DFT results

compound; symmetry; system; method; remark; result; experimental value
Ac4Ti3O12; I4/mmm; -; DFT-r2SCAN; -; "shear modulus μ 68 GPa; Young's modulus of elasticity 174 GPa"; -
Ni2SiO4; Fd-3m; -; B3LYP; -; atomic volume 9.5 Å³ per atom; volume = 9.30 Å³/atom (296 K, diffraction)
CsAlGeO₄; P2₁; -; r²SCAN0; -; formation enthalpy -2.51 eV/atom; -
(001)-oriented InGa₂Te₃ surface; C2/m; -; r²SCAN+rVV10; -; E_surf 0.09 J m⁻²; -
BaBi₂O₆; P3̄1m; -; an optimally tuned hybrid with spin-orbit coupling; -; theoretical bandgap 3.39 eV; band gap = 2.6 eV (powder, 295 K, diffuse reflectance)
Ni₆Ir₁₅Cu₂Au₄; C2/m; -; DFT-r2SCAN; the magnetic order is undecided; "largest atomic magnetic moment 0.69 Bohr magnetons; magnetization 0.13 T; abs((N_↑ − N_↓)/(N_↑ + N_↓)) at EF 17 %; energy change from FM to the most stable non-FM ordering 0.0 meV per magnetic atom"; -
Ag₂Ru₂O₇; C2/c; -; DFT-r2SCAN; -; "largest atomic magnetic moment 0.94 Bohr magnetons; magnetization 0.00 T; abs((N_↑ − N_↓)/(N_↑ + N_↓)) at EF 25 %"; -
Ba₂ZnGa; P2₁/m; -; DFT-r2SCAN; -; "shear modulus μ 13 GPa; Young's modulus of elasticity 33 GPa"; -
Fe3NiAl4; P4/mmm; pair: Fe Ni; a learned potential; -; "minimum ΔE_swap for one atom pair (MLIP energies and geometries, no DFT relaxation) -0.14 eV; machine-learned potential energy difference, lowest competing ordering minus the given structure, in cells relaxed by that potential and not by DFT (smallest cells, or any size if clearly below that structure) -12 meV/atom"; -
(011̄)-oriented Cu₅O₅N surface; P1̄; -; r²SCAN+U+rVV10; -; E_surf 1.39 J m⁻²; -
LuSb₃O₉; P2₁/m; -; DFT-HSE06; -; theoretical bandgap 3.33 eV; -
MoBe12; I4/mmm; -; DFT-r2SCAN; -; atomic volume 8.4 Å³ per atom; -
HfTiPbN; P6̄m2; -; DFT-r2SCAN; -; "ρ 11.39 g cm⁻³; energy above the lowest-energy combination of other phases 101 meV/atom; E_coh per atom 5.64 eV/atom; density of states at the Fermi level 0.58 per eV per atom"; -
V₁₀Ge₅C₆; P6̄m2; -; DFT-r2SCAN; -; atomic volume 11.5 Å³ per atom; -
Y₃SbO₇; Cmcm; Clᵢ center; the study of a defect (r²SCAN, against HSE06's band edges); -; "defect formation energy E_f (EF at midgap, most favorable chemical potentials) 4.04 eV; chlorine interstitial defect formation energy relative to the pure element, with the Fermi level at midgap 2.84 eV"; -
bismuth pyrotitanate; P2₁2₁2₁; -; DFT-r2SCAN; -; atomic volume 13.0 Å³ per atom; -
Co4IrPd4; P63/mmc; -; DFT-r2SCAN; -; atomic volume 13.3 Å³ per atom; -
Hf3Re3N; Fd-3m; -; DFT-PBEsol; -; "shear modulus μ 125 GPa; Young's modulus of elasticity 322 GPa"; -
LiPt₅Cu₃; P3̄m1; -; DFT-r2SCAN; -; atomic volume 13.8 Å³ per atom; -
Li₄Zn₃S₅; P4̄m2; P_S center; the study of a defect (r²SCAN, against HSE06's band edges); -; "defect formation energy E_f (EF at midgap, most favorable chemical potentials) 0.56 eV; peak position of the acceptor luminescence band 2.24 eV"; -
CoV2O4; Fd-3m; -; r²SCAN, with faces that a learned potential relaxed and DFT didn't; -; formation energy of a 5 nm nanoparticle from MLIP-relaxed slabs (no DFT relaxation) -2.115 eV/atom; -
KLuO2; R-3m; (10-14) surface; DFT-r2SCAN; -; ionization potential (IP) 3.83 eV; -
scandium pyrosilicate; P1̄; -; DFT-r2SCAN; -; formation enthalpy -3.36 eV/atom; -
Mg₃HgBe₄F₁₆; P4̄; -; DFT-HSE06; -; theoretical bandgap 6.16 eV; -